Computed values

ωB97X gives Sr3GeH2 (Cmcm, orthorhombic) a calculated smallest direct gap of 4.406 eV.
PBE0 predicts that Hg5MgS6 (R32, rhombohedral) (in the MgHg5Se6 lattice) (remark: doubtful) has a calculated smallest direct gap of 1.283 eV.
LC-ωPBE predicts that AlIrF6 (R-3, rhombohedral) has a calculated smallest direct gap of 10.66 eV.
PBE0-1/3 gives AgMg2F5 (Cmcm, orthorhombic) a calculated smallest direct gap of 6.053 eV, a shear modulus (Hill average) of 30.77 GPa, a Young's modulus (Hill average) of 81.08 GPa, a Poisson's ratio (Hill average) of 0.318, a longitudinal speed of sound in a polycrystal of 5.258 km/s and a transverse speed of sound in a polycrystal of 2.718 km/s.
DFT-r2SCAN predicts that AlNaS2 (R-3m, rhombohedral) (in the AgAlS2 lattice) has a calculated smallest direct gap of 2.216 eV.
evGW0@r2SCAN predicts that B-Ta2O5 has a calculated smallest direct gap of 5.183 eV. In experiments on Ta2O5 (Amm2), the band gap is 4.0 eV (powder, diffuse reflectance).
B1WC gives CaSr2BaTe4 (P2/m, monoclinic) a calculated smallest direct gap of 2.314 eV.
GW (G0W0 from r2SCAN) predicts that ZrBaO3 (I4/mcm, tetragonal) ([100], [001] shear strain component = +6.75%) has a calculated smallest direct gap of 4.701 eV and a median energy of the optical transitions of 10.01 eV. In experiments on unstrained ZrBaO3 (cubic perovskite, Pm-3m), the smallest direct gap is 4.86 eV (UV-visible transmittance).
vdW-DF2 gives scheelite-type MoCaO4 ([110], [001] shear strain component = +4.5%) a calculated smallest direct gap of 3.160 eV. In the lab, unstrained MoCaO4 (tetragonal scheelite, I41/a) shows a band gap of 4.5 eV (single crystal, optical absorption).
revTPSS predicts that a nanosheet of Sb4SSeTe4 (-1% uniaxial strain along the shortest lattice vector) has a calculated smallest direct gap of 0.946 eV.
SCAN+rVV10 predicts that Al2InScN4 (Cmmm, orthorhombic) (external pressure of 3 GPa) has a calculated smallest direct gap of 3.148 eV.
DD-r2SCANH gives C4H3N3 (Pc) (+1.5% uniaxial strain along [001]) a calculated smallest direct gap of 7.522 eV.
HSE06+D3(BJ) gives C2H8ClN5O (P-1, triclinic) (uniaxial [001] strain of -3%) a calculated smallest direct gap of 6.012 eV and a hole mass (harmonic mean over directions) of 4.401 m_e.
SCAN+rVV10 predicts that NaSrSb (P63/mmc) (+0.5% uniaxial strain along [1-100]) has a calculated smallest direct gap of 0.212 eV.
HSE06+D3 predicts that AlInCl6 (C2, monoclinic) (uniaxial [100] strain of +1.5%) has a calculated smallest direct gap of 5.377 eV, a median energy of the optical transitions of 11.00 eV, an energy relative to the unstrained cell of 0.703 meV/atom and a uniaxial stress, positive in tension of 0.670 GPa.
GLLB-SC predicts that Pb4H6Cl10Si4 (P-1, triclinic) has a calculated smallest direct gap of 3.712 eV.